FeTe (Fm-3m, cubic) by SCAN (remark: not the ground state) → density of electronic states g(E) within roughly 0.2 eV on either side of the Fermi level 2.075 states/eV per atom, average v_F 2.096 10⁵ m/s, spin polarization near the Fermi level -79.46 %, maximum site-projected spin moment 3.061 μ_B; vs expt.: FeTe (P4/nmm): ordered moment = 2.3 μB (for Fe, approximate)
GeBiSbS4, free-standing 2D crystal, strained +3.2% along both in-plane axes by LAK (remark: doubtful) → IP 6.33 eV
ordered Mg0.25Zn0.75S (P3m1, trigonal), ε_biax = +1% in the (0001) plane by DFT-PBEsol → theoretical band gap 2.22 eV; vs expt.: Mg0.25Zn0.75S (alloy, P63mc): band gap = 3.95 eV (film, 300 K, optical transmission)
YGaN2 (P-4m2, tetragonal) by SevenNet-l3i5 (machine-learned potential) (remark: without LO-TO splitting) → highest phonon wavenumber at q = 0 (without LO–TO splitting) 574 cm^-1
rhombohedral Al4C3, ε_biax = +1.5% in the (0001) plane by PET-OMAD-S (machine-learned potential) → energy relative to the unstrained structure 6.579 meV per atom, avg. in-plane stress (+ = tension) 5.902 GPa
YScBN3 (Imm2) by DFT (LDA) → volume 11.2 Å³/atom
Sc2Ge2Te5 (P-3m1), +1% biaxial strain in the (11-20) plane, other dimensions held by rev-vdW-DF2 → theoretical band gap 0.71 eV
HfNb5CN5 (P4mm, tetragonal) by DFT-PBEsol → volume 10.8 Å³/atom
TiVCN (R3m) by PET-MAD-S 1.6 (machine-learned potential) → volume 9.3 Å³/atom
In2GaAs3 (I-4m2, tetragonal), ε_biax = -1.5% in the (001) plane by DFT-PBEsol → lattice parameter a 4.141 Å, unit-cell edge length c 18.16 Å, crystal density 5.590 g/cm^3, average nearest-neighbor distance ⟨d_NN⟩ 2.542 Å, minimum distance from As to its nearest neighbors 2.478 Å, largest As–ligand distance in the first coordination shell 2.614 Å
NaCoSiO4 (Pnma, orthorhombic) by PBE+U → lattice parameter a 10.04 Å, cell length b 6.299 Å, unit-cell edge length c 4.989 Å
Al2PSb (R3m), -2% uniaxial strain along [0001] by GLLB-SC → theoretical band gap 1.28 eV